Computed values

ordered Ta0.5Nb0.5Co3 (P4/mmm, no. 123), sheared by +1.5% between the [110] and [001] axes | PBE (remark: doubtful: the differences between the cells may be largely numerical noise or rounding) | density of states within about 0.2 eV of the Fermi energy 1.026 states/eV per atom
CuAu-ordered GaAs0.5Sb0.5 (P-4m2, no. 115), -1% [001] uniaxial strain | PBE | strain energy 0.532 meV atom⁻¹ | σ (uniaxial, tension positive) -0.606 GPa
AuCdPb8 (C222, no. 21) | MACE-MPA-0 (machine-learned potential) | formation energy 0.03 eV/atom
face-centered cubic Ti | PBE | density of states within about 0.2 eV of the Fermi energy 1.725 states/eV per atom | mean Fermi velocity ⟨vF⟩ 3.375 10⁵ m/s | Hill-averaged shear modulus GH 37.83 GPa | Young's modulus (Voigt–Reuss–Hill average) 101.5 GPa | elastic stiffness coefficient c11 133.6 GPa | elastic stiffness coefficient c12 94.20 GPa; vs lab value: Ti (P63/mmc): Young's modulus 107 GPa (>99% pure); Ti (phase not stated): shear modulus 44 GPa (listed as C44 of isotropic polycrystal)
HfSnSi2O8 (I-4m2, no. 119) | HSE06 | computed band-gap energy 4.27 eV
NaPb (Pm-3m) | PET-MAD-S 1.6 (machine-learned potential) | cell volume per atom 27.3 A^3/atom; vs lab value: NaPb (I41/acd): volume 31.04 Å³/atom (diffraction)
PtS2 (P-3m1, no. 164) | MACE-MPA-0 (machine-learned potential) (remark: doubtful: it includes the strain energy of another functional's geometry) | formation energy -0.29 eV/atom; vs lab value: formation enthalpy -108.8 kJ/mol, or -0.3759 eV/atom
zincblende ZnO, -3% [111] uniaxial strain | PBEsol | lowest Γ-point phonon frequency excluding acoustic modes (imaginary reported as negative) 388.2 cm^-1
In2NAs (P3m1), -1.5% biaxial strain in the (10-10) plane, other dimensions held | PET-OMAD-S (machine-learned potential) | strain energy 5.407 meV atom⁻¹ | average in-plane normal stress (+ tensile, − compressive) -2.783 GPa
kesterite Cu2ZnSnSe4 (I-4, no. 82), under biaxial strain of +2.4% in the (001) plane | PBE+D3(BJ) | computed band-gap energy 0.00 eV; vs lab value: unstrained Cu2ZnSnSe4 (tetragonal (kesterite or stannite), I-4): band gap 0.95 eV (300 K, spectroscopic ellipsometry)
Ti5C2N3 (I4/mmm), +1% biaxial strain in the (110) plane | GFN1-xTB (tight binding) | strain energy 2.892 meV atom⁻¹ | average in-plane normal stress (+ tensile, − compressive) 4.271 GPa
Cu | LDA | transverse elastic wave velocity in the polycrystal 2.549 km s⁻¹ | Debye temperature from elastic constants 382.1 K; vs lab value: transverse speed of sound 2.27 km/s (approximate), Debye temperature 342 K (fcc, 0 K, calorimetric)
ordered PbSe0.5Te0.5 (R-3m, no. 166), under biaxial strain of -1% in the (0001) plane | LDA | lowest Γ-point phonon frequency excluding acoustic modes (imaginary reported as negative) 29.75 cm^-1
BaZn2B2 (I4/mmm, no. 139) | PET-OMat-S (machine-learned potential) | cell volume per atom 17.4 A^3/atom
CuH2AsO4 (Pna21, no. 33), -0.5% [010] uniaxial strain | PET-OMAD-S (machine-learned potential) | cell volume per atom 12.1 A^3/atom
GeSSe (P-3m1, no. 164), under biaxial strain of -0.75% in the (0001) plane | PBE+D3(BJ) | lattice parameter a 3.471 Å | c-axis lattice parameter 11.80 Å | crystallographic density Dx 4.955 g cm⁻³ | ⟨dNN⟩ 2.485 Å | distance from selenium to the closest atom in its first coordination shell 2.534 Å | distance from selenium to the furthest atom in its first coordination sphere 2.534 Å; vs lab value: unstrained GeSSe (α): density 4 g/cm³